Calculated properties

Formula & Symmetry & Method & Remark & Average volume per atom [A^3/atom] & lab value \\
\hline
AgCs2Cl7 & I4/mmm, tetragonal & r2SCAN+D4 & - & 30.6 & - \\
Os2PuSi2 & I4/mmm, tetragonal & MACE-MPA-0 (machine-learned potential) & - & 17.2 & - \\
Zn2MgO3 & C222_1, orthorhombic & HSE06 & - & 11.9 & - \\
HfAg4Zn5 & P4/mmm & r2SCAN & - & 15.9 & - \\
Ni4Co5Mn & Pmmm, orthorhombic & PBEsol & doubtful & 10.3 & - \\
ScSi & P2_1/m, monoclinic & MACE-MPA-0 (machine-learned potential) & - & 18.0 & - \\
Bi2S2Te & R-3m & r2SCAN+D3(BJ) & - & 28.8 & - \\
Pb4Co11Si & Pm-3m, cubic & LDA & - & 12.8 & - \\
Cd5ZnS5Se & P2, monoclinic & PBEsol & - & 24.2 & - \\
IrRh2In3 & Cmmm & PBEsol & - & 16.3 & - \\
ReKF6 & Fm-3m, cubic & PBEsol & - & 22.9 & - \\
YAP (AlYO3) & - & HSE06 & - & 10.1 & AlYO3 (P63/mmc): volume = 12.34 Å³/atom (diffraction) \\
Cd4AsSe2I & I-42m, tetragonal & PET-OMat-S+D3(BJ) (machine-learned potential) & - & 31.0 & - \\
InAl3Ge4O14 & R-3m, rhombohedral & MACE-MPA-0 (machine-learned potential) & - & 9.8 & - \\
chalcopyrite InCuS2 & I-42d, tetragonal & HSE06 & - & 21.5 & volume = 21.22 Å³/atom (diffraction) \\
Nb9Zr2 & C2/m, monoclinic & r2SCAN & - & 18.8 & - \\